PaGa [Cmcm] by r2SCAN => crystal density 11.00 g/cm3, ΔE vs. competing phases 107 meV atom⁻¹, E_coh per atom 4.83 eV per atom, DOS(E_F) 1.60 per eV per atom
D022 TaPd3 [I4/mmm] by r2SCAN => magnetic moment 0.00 Bohr magnetons per atom
Cs3Ta3O6(BO3)2 [P31m] by r2SCAN => maximum electromechanical coupling coefficient k_t² 60.2 %, maximum longitudinal piezoelectric strain coefficient 72.5 pC/N, maximum longitudinal piezoelectric stress coefficient 4.54 C/m2, largest thin-film transverse piezoelectric coefficient e31,f 4.05 C/m2, piezoelectric voltage coefficient g_33 along the direction of its maximum 150.1 mV m/N, max. harvester FoM e31,f²/ε 43.2 GPa
TaH [Cccm] by r2SCAN => E_f -0.20 eV per atom
TlSbS2 [Pm], gap: HSE06, wavelength: 589, thickness: 500 by r2SCAN with independent particles and HSE06's gap, at long wavelengths => static refractive index in the independent-particle approximation 3.35, static birefringence Δn (IPA) 0.588
LiTi6Nb3O20 [Cmm2] by r2SCAN => magnetic moment 0.00 Bohr magnetons per atom
CuCrS2 [R3m] by r2SCAN => maximum local moment m_max 2.75 μ_B, μ_0M 0.00 T, energy of the lowest non-ferromagnetic order relative to the ferromagnetic state -4 meV per magnetic atom [observed: ordered moment 2.37 μB (for Cr, by neutron diffraction)]
K2NaZn3P3 [P-62m] by r2SCAN => ε_inf 7.10, wavenumber of the softest optical phonon 81 1/cm, ω_max(Γ) with LO–TO splitting 382 1/cm, frequency ω for in-phase motion of sodium and its periodic copies 104 1/cm